Lu2TiAlO6 in I4/m, no. 87 by PBEsol => density of states within about 0.2 eV of the Fermi energy 0.514 states/eV per atom, spin polarization near E$_{F}$ 90.88 %, largest on-site spin moment 0.603 μ_B
SnCdTe2 in R-3m, on the lattice of SnZnTe2 by PBEsol => density of states within about 0.2 eV of the Fermi energy 0.298 states/eV per atom, average v$_{F}$ 7.755 10⁵ m/s
fcc Co by LDA => density of states within about 0.2 eV of the Fermi energy 1.289 states/eV per atom, average v$_{F}$ 3.412 10⁵ m/s, spin polarization near E$_{F}$ -48.72 %, largest on-site spin moment 1.488 μ_B [experimental value: Co (cubic close-packed (fcc), nanocrystalline, Fm-3m): ordered moment = 1.8 μB (film, 21.6 nm, for Co, 300 K, SQUID magnetometry)]
Si3CSn2 in P3m1 by LDA => density of states within about 0.2 eV of the Fermi energy 0.330 states/eV per atom